First-principles data

| Compound | Symmetry | System | expt. | Theory | Computed energy band gap [eV] |
|---|---|---|---|---|---|
| ordered K₀.₅Li₀.₅Te | P6₃/mmc, #194 | external pressure of 1.5 GPa | - | HSE06 hybrid DFT | 0.6 |
| B1 PbS | - | -0.5% (001) biaxial strain | unstrained PbS (Fm-3m): band gap = 0.42 eV (300 K) | GW (G0W0 from PBE) | 0.8 |
| MoSeTe | P-6m2, #187 | - | - | DFT-LDA | 0.5 |
| ZnCd2WN4 | Pc | +1.5% biaxial strain in the (001) plane | - | PBE0@PBE | 3.1 |
| ordered MoS₁.₅Te₀.₅ | - | two-dimensional crystal | - | HSE06@PBE | 2.0 |
| W₂MoSi₆ | C222, #21 | -2% (010) biaxial strain | - | GGA-PBEsol | 0.0 |
| Hf2ZrO6 | I4/mmm | at 4 GPa | - | GGA-PBEsol | 3.5 |
| GdLaBr6 | - | sheet | - | HSE06 hybrid DFT | 5.5 |
| AlB₃N₄ | P-4m2, #115 | -3% (110) biaxial strain | - | SCAN | 3.7 |
| monoclinic Se | P2₁/c, #14 | -1.5% (001) biaxial strain | unstrained Se (β, P21/c): band gap = 1.74 eV | HSE06@PBE | 1.9 |
| M'-YTaO₄ | - | -0.5% (100) biaxial strain | YTaO4 (P2/c): optical gap = 5.1 eV (at an unstated temperature, from absorption and luminescence, on a powder) | HSE06@PBE | 5.9 |
| MgCdSnGeO6 | R3 | +3% biaxial strain in the (0001) plane | - | GW (G0W0 from PBE) | 2.7 |
| Nb₄Te₃ | R-3m, #166 | - | - | GGA-PBE | 0.0 |
| MgScSe₂I | I-4m2, #119 | external pressure of 1.5 GPa | - | HSE03 | 2.5 |
| Sr₂SO | P4/mmm, #123 | - | - | GGA-PBEsol | 2.1 |
| Rb₂Pd₃Se₄ | Fddd, #70 | under uniaxial strain of +0.5% in the [010] direction | - | LAK | 1.2 |
| SnSi₂O₆ | C222, #21 | - | - | HSE06@PBE | 5.1 |
| 8H-SiC | - | under uniaxial strain of +1.5% in the [11-20] direction | unstrained SiC (8H, P63mc): band gap = 2.86 eV (indirect, exciton gap) | r2SCAN meta-GGA | 2.0 |
| ordered GaP₀.₂₅As₀.₇₅ | Pc, #7 | - | GaP0.25As0.75 (alloy, F-43m): band gap = 1.72 eV (film, photoluminescence) | PBE0 | 2.4 |
| wurtzite GaN | P63mc | -1.5% uniaxial strain along [0001], other dimensions held | unstrained GaN (hexagonal, P63mc): band gap = 3.44 eV (298 K) | GW (G0W0 from PBE) | 3.2 |
| ordered Sr₀.₅Ca₀.₅Zr₀.₅Ti₀.₅O₃ | I-4, #82 | - | - | r2SCAN meta-GGA | 3.4 |
| Li6NI3 | I4/m | - | - | GGA-PBE | 2.5 |
| Pb₂SnTiO₆ | Fm-3m, #225 | - | - | HSE06 hybrid DFT | 4.1 |
| MnFeNi₆ | P4/mmm, #123 | +1.5% (100) biaxial strain | - | r2SCAN meta-GGA | 0.0 |
| CaPbZrTiO₆ | Aem2, #39 | - | - | DFT-LDA | 2.5 |
| ordered Na₀.₅Li₀.₅NbO₃ | R3, #146 | - | - | HSE06@PBE | 5.1 |
| MgHfO₃ | P4mm, #99 | - | - | r2SCANh | 3.4 |
| NaInO₂ | R-3m, #166 | - | NaInO2 (layered structure): band gap = 3.9 eV | GGA-PBE | 0.8 |
| B2 AlNi | Pm-3m, #221 | - | band gap = 0 eV (CsCl structure, metallic, no gap) | optB88-vdW | 0.0 |
| gamma-CuI | F-43m, #216 | -2% (111) biaxial strain | unstrained CuI (sphalerite, F-43m): band gap = 3.06 eV (298 K) | rSCAN | 1.6 |
| Ge11C | Cm | - | - | revTPSS | 0.0 |
| ordered Mg₀.₅Cd₀.₅Cl₂ | P2/m, #10 | - | - | GW (G0W0 from PBE) | 6.1 |